When MgLaYAl intermetallic [P42/mmc] is calculated with HSE03, the average DOS within approximately ±0.4 eV of the Fermi level is 0.657 states/eV per atom.
When Sc3Al intermetallic [P4/mmm] (at the lattice parameters of Pu3Al) is calculated with PBEsol+U, the average DOS within approximately ±0.4 eV of the Fermi level is 1.447 states/eV per atom.
When HfMn2Cu3 intermetallic [P4/mmm] is calculated with HSE06, the average DOS within approximately ±0.4 eV of the Fermi level is 0.463 states/eV per atom, the spin polarization P close to the Fermi level is 7.85 % and the largest local magnetic moment (spin contribution) is 4.504 μ_B.
When Mg3Y3RhCuZn [P-62m] is calculated with PBEsol, the average DOS within approximately ±0.4 eV of the Fermi level is 0.735 states/eV per atom and the relative energy E_rel (reference: P-6 ordering) is 1.852 meV atom⁻¹.
We ran PBEsol on BaFe4O7 (barium iron oxide) [P63/m] (+2.25% strain along [1-100], no Poisson relaxation) (remark: not the ground state) and found that its average DOS within approximately ±0.4 eV of the Fermi level is 0.705 states/eV per atom, its spin polarization P close to the Fermi level is -62.23 % and its largest local magnetic moment (spin contribution) is 3.404 μ_B.
When PbScAuSe3 (lead scandium gold selenide) [P21/m] (at the lattice parameters of BaScAuSe3) is calculated with PBEsol, the average DOS within approximately ±0.4 eV of the Fermi level is 0.155 states/eV per atom.
We ran HSE06+D3(BJ) on HfZr2TiTe8 [P2/m] (at 2 GPa) and found that its average DOS within approximately ±0.4 eV of the Fermi level is 0.238 states/eV per atom.
When pyrochlore Lu2V2O7 [Fd-3m] is calculated with r²SCAN, the average DOS within approximately ±0.4 eV of the Fermi level is 0.226 states/eV per atom, the spin polarization P close to the Fermi level is 99.98 % and the largest local magnetic moment (spin contribution) is 1.012 μ_B. When it is measured, the ordered moment is 0.97 μB (powder, for V, 5 K, SQUID saturation moment per V).
When Sr2NiO2Br2 [I4/mmm] (spins alternating (110) planes) is calculated with r²SCAN+D3(BJ), the average DOS within approximately ±0.4 eV of the Fermi level is 0.345 states/eV per atom and the largest local magnetic moment (spin contribution) is 0.772 μ_B.
We ran PBEsol on Pt6Zn3Al2Ga intermetallic [Cmmm] and found that its average DOS within approximately ±0.4 eV of the Fermi level is 0.256 states/eV per atom, its shear modulus (VRH average) is 73.74 GPa, its polycrystalline Young's modulus (Hill) is 197.1 GPa, its VRH Poisson's ratio is 0.337, its speed of sound (longitudinal, polycrystalline) is 4.532 km/s and its S-wave velocity of the polycrystalline material is 2.250 km/s.
When CaCu2O3 (calcium copper oxide) [Pmmn] (-3% axial strain in the [100] direction) is calculated with PBEsol, the average DOS within approximately ±0.4 eV of the Fermi level is 0.286 states/eV per atom, the strain energy per atom is 5.360 meV atom⁻¹ and the applied uniaxial stress (σ > 0 for tension) is -4.457 GPa.
We ran LDA on Ti6ZnSn intermetallic [P4/mmm] (-3% axial strain in the [001] direction) and found that its average DOS within approximately ±0.4 eV of the Fermi level is 1.371 states/eV per atom.
When MoO2 [Pa-3] (+1.2% shear strain between [001] and [110]) is calculated with r²SCAN, the average DOS within approximately ±0.4 eV of the Fermi level is 0.232 states/eV per atom, the spin polarization P close to the Fermi level is 96.78 %, the largest local magnetic moment (spin contribution) is 1.925 μ_B, the strain energy per atom is 0.578 meV atom⁻¹ and the shear stress is 1.495 GPa.
We ran r²SCAN+rVV10 on Ti5CuNi2 intermetallic [I4/mmm] and found that its average DOS within approximately ±0.4 eV of the Fermi level is 1.444 states/eV per atom.
We ran HSE06 on Hf3Cu2AgS8 (hafnium copper silver sulfide) [R-3m] and found that its average DOS within approximately ±0.4 eV of the Fermi level is 0.253 states/eV per atom.
We ran PBEsol on Zr3TaGa2C2 [P-3m1] and found that its average DOS within approximately ±0.4 eV of the Fermi level is 0.351 states/eV per atom.
When Pt2NiZn intermetallic [I4/mmm] (without spin polarization) is calculated with PBEsol (remark: doubtful: the average over energy may be far from the value at the Fermi level itself, and can even change the other way), the average DOS within approximately ±0.4 eV of the Fermi level is 1.185 states/eV per atom.
When CuCdZn5O7 (copper cadmium zinc oxide) [R3m] is calculated with PBEsol, the average DOS within approximately ±0.4 eV of the Fermi level is 0.263 states/eV per atom, the spin polarization P close to the Fermi level is -13.64 % and the largest local magnetic moment (spin contribution) is 0.183 μ_B.
We ran MS2 on Sn3GeSi8 [Cm] and found that its average DOS within approximately ±0.4 eV of the Fermi level is 0.089 states/eV per atom.
We ran r²SCAN on Mn2Pd4InSn intermetallic [R-3m] (magnetic moments reversed on every other (0001) plane) and found that its average DOS within approximately ±0.4 eV of the Fermi level is 0.358 states/eV per atom and its largest local magnetic moment (spin contribution) is 4.066 μ_B.
We ran r²SCAN on ordered Mg0.5Zn0.5LaIn [Cmme] and found that its average DOS within approximately ±0.4 eV of the Fermi level is 0.858 states/eV per atom and its relative energy E_rel (reference: Immm ordering) is 12.60 meV atom⁻¹.
When Cd5Ir6Al [Immm] is calculated with HISS, the average DOS within approximately ±0.4 eV of the Fermi level is 0.341 states/eV per atom.
When Au8Zn2Al [C2/m] (-1% biaxial strain in the (100) plane) is calculated with r²SCAN+SOC, the average DOS within approximately ±0.4 eV of the Fermi level is 0.262 states/eV per atom.
When Hf4Nb3C6 (hafnium niobium carbide) [R-3m] (at the lattice parameters of Al4Nb3C6) is calculated with r²SCAN, the average DOS within approximately ±0.4 eV of the Fermi level is 0.407 states/eV per atom.
When MnOs6Al5 intermetallic [Cmmm] is calculated with r²SCAN, the average DOS within approximately ±0.4 eV of the Fermi level is 0.544 states/eV per atom, the spin polarization P close to the Fermi level is 2.54 % and the largest local magnetic moment (spin contribution) is 2.693 μ_B.
When HfSnTe4 [P-3m1] is calculated with rev-vdW-DF2, the average DOS within approximately ±0.4 eV of the Fermi level is 0.448 states/eV per atom.
We ran OFR2 on MnCo3Al2 intermetallic [P-3m1] and found that its average DOS within approximately ±0.4 eV of the Fermi level is 0.560 states/eV per atom, its spin polarization P close to the Fermi level is 50.35 % and its largest local magnetic moment (spin contribution) is 2.876 μ_B.
When Mo4TiSe8Te2 [P3m1] is calculated with LAK, the average DOS within approximately ±0.4 eV of the Fermi level is 0.454 states/eV per atom.
We ran r²SCAN on TiMoCo10 intermetallic [R-3] (remark: doubtful) and found that its average DOS within approximately ±0.4 eV of the Fermi level is 0.938 states/eV per atom, its spin polarization P close to the Fermi level is -51.32 % and its largest local magnetic moment (spin contribution) is 1.550 μ_B.
When HgInGa4Se8 (mercury indium gallium selenide) [P-42m] (+1% (001) biaxial strain, out-of-plane dimension fixed) is calculated with r²SCAN, the average DOS within approximately ±0.4 eV of the Fermi level is 0.261 states/eV per atom, the strain energy per atom is 1.186 meV atom⁻¹ and the mean biaxial stress (tension positive) is 0.823 GPa.
We ran r²SCAN on Hf8Ir4As3P [Cm] (on the lattice of Hf8Ni4As3P) and found that its average DOS within approximately ±0.4 eV of the Fermi level is 0.522 states/eV per atom.
When NbVZr2Ti4As4 [Amm2] is calculated with r²SCAN, the average DOS within approximately ±0.4 eV of the Fermi level is 0.609 states/eV per atom, the spin polarization P close to the Fermi level is 9.21 % and the largest local magnetic moment (spin contribution) is 2.004 μ_B.